Calculated properties

Formula	Space group	Case	Functional	Remark	Result	measured
MgLiP	P-62m	(10-10) facet, film thickness 5.7 Å	RPBE	-	VBM depth below vacuum 3.85 eV	-
Y3Th	Pm-3m	-	PET-MAD-S 1.6 (machine-learned potential)	-	arithmetic mean of the Voigt and Reuss shear moduli 18.57 GPa; Young's modulus E in the Hill approximation 47.31 GPa; maximum zone-centre phonon frequency ω_max of the modelled cell 136.8 cm^-1; mixing energy relative to Th and Y in the Fm-3m structure 6.742 meV per atom; ν_H 0.274; longitudinal acoustic velocity (polycrystalline average) 3.060 km/s	-
KH	Fm-3m	-	vdW-DF-C09	-	volume per atom 22.0 Å^3/atom	volume 23.15 Å³/atom (diffraction)
TiVO4	Pmn2_1	-	PBE+U	-	largest on-site spin moment 0.997 μ_B	-
Mo2S2SeTe	Cm	nanosheet, number of layers: 2	HSE06@PBE	-	theoretical min. direct gap 1.153 eV	-
ScAlN2	P4/mmm	(110) facet, film thickness 8.6 Å	LDA	-	electron affinity (EA) 2.68 eV	-
IrO2	-	(100) film, about 11 Å thick, with Se for the outermost O	RPBE	-	work function 4.84 eV	-
CeCuBi	F-43m	-	GGA-PBE	doubtful	DOS within ~0.2 eV of E_F 2.830 states/eV per atom; spin polarization near the Fermi level 67.57 %	-
Ni3Ti-type TiPd3	-	(0001) facet, film thickness 4.5 Å	GGA-PBE	-	DOS within ~0.2 eV of E_F 0.949 states/eV per atom	-
MgPbSeTe	R3m	neutral vacancy on the Te sublattice, 28-atom cell, μ_i = μ_i(pure element)	PET-OMAD-S (machine-learned potential)	-	formation enthalpy 1.78 eV	-
HfMoNi2Si8	P2/m	-	GGA-PBEsol	doubtful: the cell and its end members may not have kept one structure	E_mix (ref. HfNiSi4 and MoNiSi4, both R-3m) 18.42 meV per atom	-
Al3NPAs	P3m1	(11-20) facet, film thickness 7.3 Å	HSEsol	-	theoretical VBM–CBM gap 2.05 eV	-
Zn2Hg2S2TeSe	Pm	-	MACE-MPA-0 (machine-learned potential)	-	E_mix (ref. ZnHgSSe and ZnHgSTe, both P3m1) 4.029 meV per atom	-
WMo3Se2Te6	P3m1	Fe atom occupying a W lattice site, substitution level 1/4	rVV10	doubtful: the moment doesn't fit the electron count, so bands are partly filled on this k-mesh	net spin magnetic moment per cell 2.145 μ_B; largest on-site spin moment 2.222 μ_B	-
IrCo	R-3m	neutral Co-on-Ir antisite, under -1.5% of biaxial strain in the (0001) plane ({111} on the underlying cubic axes), 32-atom cell	GGA-PBE	not the ground state	average outward displacement of the defect's nearest neighbors -0.029 Å; maximum change in position of a host atom 0.034 Å	-
Tl3GeF7	P4/mbm	-	RPBE	-	theoretical VBM–CBM gap 3.70 eV	-
SnSi3Ge4	P3m1	neutral vacancy on the Ge sublattice (next to 1 Ge and 3 Sn), 32-atom cell, μ_i = μ_i(pure element)	LDA	-	formation enthalpy 1.05 eV	-
rock-salt indium nitride	-	-	r²SCAN	-	volume per atom 12.6 Å^3/atom	InN (P63mc): volume 15.39 Å³/atom (diffraction)
SnSiGe2	P-4m2	-	r²SCAN	-	arithmetic mean of the Voigt and Reuss shear moduli 46.85 GPa; Young's modulus E in the Hill approximation 114.0 GPa; ν_H 0.217; longitudinal acoustic velocity (polycrystalline average) 5.146 km/s; isotropic aggregate V_S 3.094 km/s; Debye temperature from elastic constants 349.5 K	-
ZrTiN2	P4/mmm	neutral Zr vacancy, 32-atom cell, from the pure elements	MACE-MPA-0 (machine-learned potential)	-	formation enthalpy 3.44 eV	-
MAX-phase Mo2GaC	-	neutral vacancy on the Mo sublattice, 32-atom cell, μ_i = μ_i(pure element)	SevenNet-l3i5 (machine-learned potential)	-	formation enthalpy 1.24 eV	-
CdZn4Se5	I-4m2	(100) surface, 6.1 Å film	GGA-PBEsol	-	electron affinity (EA) 3.88 eV	-
K2TaNbO6	P4/mmm	Cl atom occupying an O lattice site (next to 2 Ta), substitution level 1/18	optB88-vdW	doubtful	net spin magnetic moment per cell 0.117 μ_B; largest on-site spin moment 0.031 μ_B	-
MAX-phase niobium gallium carbide	-	B atom occupying a C lattice site, substitution level 1/8	GGA-PBE	-	lattice constant a 3.152 Å; cell length c 13.63 Å; mean dopant–neighbour distance over the 6 closest atoms 2.218 Å; ΔV/V (per-atom volumes) 0.499 %	-